First-principles data

[RPBE] Mg2In2Te5 in P-3m1, (0001) slab: adsorption energy of H by RPBE = 1.68 eV
[r2SCAN meta-GGA] C12A7 in I-4, (211) slab: surface energy = 1.2 J/m²
[r2SCAN meta-GGA] MgTiNi in P4/nmm: computed band gap = 0.0 eV
[r2SCAN+rVV10] MgV2Ru3 in P4/mmm: density = 8.62 g/cm³, energy above competing phases = -36 meV/atom, cohesive energy = 5.64 eV/atom, states at Fermi level = 0.43 per eV per atom
[r2SCAN+rVV10] CoSc7Br12 in R-3: density = 4.22 g/cm³, energy above competing phases = -12 meV/atom, cohesive energy = 4.28 eV/atom
[HSE06 hybrid DFT] KCuHfS3 in Cmcm: computed least direct gap = 1.68 eV, computed band gap with spin-orbit coupling = 1.62 eV [experimental value: optical gap 1.7 eV (roughly, at an unstated temperature, by diffuse reflectance, on a powder), band gap 1.7 eV (powder, diffuse reflectance)]
[r2SCAN meta-GGA] V5AlC2 in Immm, (103) slab: work function = 4.9 eV
[r2SCAN meta-GGA] Ti5Al11 in P4mm, (114) slab: adsorption energy of whole N2 in r2SCAN = -1.62 eV
[r2SCAN meta-GGA] Sc3Rh2Ga9 in Immm, (001) slab: work function = 4.0 eV
[r2SCAN meta-GGA] Ba2PtCu in R3m: formation energy = -0.5 eV per atom
[r2SCAN meta-GGA] Ti2Mo in I4/mmm (remark: the magnetic order is undecided): largest atomic moment = 0.36 μB, magnetisation = 0.21 T, size of the spin polarisation at Fermi level = 8 %, lead of parallel spins over the best other order = 3 meV per magnetic atom
[r2SCAN, quasi-harmonic to first order] ferroelectric lithium niobate in R3c: mean linear thermal expansion at 300 K by r2SCAN = 13.0 10⁻⁶/K, mean linear thermal expansion from 300 to 1000 K by r2SCAN = 15.0 10⁻⁶/K, mean Grüneisen parameter at 300 K by r2SCAN = 1.46, thermal pressure coefficient at 300 K by r2SCAN = 4.31 MPa/K, thermal expansion along a at 300 K by r2SCAN = 16.5 10⁻⁶/K, thermal expansion along b at 300 K by r2SCAN = 16.5 10⁻⁶/K [experimental value: linear thermal expansion coefficient 10 10⁻⁶/K (273 to 673 K, mean linear coefficient), linear thermal expansion coefficient 15.9 10⁻⁶/K (single crystal, in the basal plane, 298 K, Y axis, linear term of polynomial fit, 25 C reference, X-ray diffraction)]
[r2SCAN+rVV10] Ba4HfSb4 in P-43n: density = 5.42 g/cm³, energy above competing phases = 5 meV/atom, cohesive energy = 4.15 eV/atom
[r2SCAN, against HSE06's band edges] ordered Cd0.5Zn0.5S in P-4m2, Tl incorporated on the Cd sublattice (TlCd): defect's donor level, below the conduction-band bottom = 0.94 eV, defect's deepest level, from the nearer band edge = 0.94 eV
[GGA-PBEsol] Ti9C2N4 in P-3c1, (11-22) slab: work function = 3.6 eV
[the study of a defect (r2SCAN+rVV10, against HSE06's band edges)] Rb3InBi2 in Ibam, interstitial H: defect's formation energy in mid-gap, under the growth that favours it = 1.10 eV
[r2SCAN meta-GGA] Ta7Mo5 in P4/mmm, (106) slab: work function = 4.7 eV
[r2SCAN meta-GGA] CdIn4As4Se in Cm: density = 5.52 g/cm³, energy above competing phases = 18 meV/atom, cohesive energy = 2.91 eV/atom
[r2SCAN+U] Bi2Mn13Al4Si2O28 in C2/m: formation energy = -2.3 eV per atom
[r2SCAN meta-GGA] Mg2BN2Cl in C2/c, (11-1) surface: surface energy = 0.7 J/m²
[r2SCAN meta-GGA] CuGa14AlO24 in P1: formation energy = -2.1 eV per atom
[r2SCAN meta-GGA] ThHf2N3 in P-3m1, neutral vacant N site (VN): change of the net moment by a vacancy = 0.00 μB
[r2SCAN meta-GGA] Cu2ScO4 in C2/c: volume = 10 Å³ per atom
[HSE06 hybrid DFT] Ag2Ga2TeSe3 in C2: computed band gap = 1.4 eV